1. Hf₂Ge (I4/mcm), -0.5% uniaxial strain along [110]: PBEsol cell volume per atom 18.7 Å³/atom
2. PdZn₂ (P3̄m1): PBEsol cell volume per atom 14.2 Å³/atom
3. Cd2SnSiAs4 (I-4): r²SCAN cell volume per atom 26.1 Å³/atom
4. Nb₃TiMo₄ (P4/mmm): PET-OMat-S (machine-learned potential) cell volume per atom 16.7 Å³/atom
5. AgP₃O₆ (P2/m): r²SCAN cell volume per atom 14.4 Å³/atom
6. AgTaCl₆ (R3̄): HSE06 cell volume per atom 26.8 Å³/atom
7. CrCuTe4 (P2/m), -3% biaxial strain in the (100) plane: HSEsol cell volume per atom 24.6 Å³/atom
8. low cristobalite (silicon(IV) oxide), +0.5% biaxial strain in the (001) plane: Tersoff (force field) cell volume per atom 15.4 Å³/atom; vs lab value: unstrained SiO2 (P41212): volume 14.11 Å³/atom (10 K, diffraction)
9. MgCdZn2Te2S2 (Cm): SevenNet-0+D3(BJ) (machine-learned potential) cell volume per atom 25.8 Å³/atom
10. MgCdS₂ (C2/m): PBEsol cell volume per atom 23.9 Å³/atom
11. Hg6SeTe5 (P-4m2): Stillinger-Weber (force field) cell volume per atom 32.7 Å³/atom
12. Al₃BN₄ (P4̄3m): rev-vdW-DF2 cell volume per atom 9.4 Å³/atom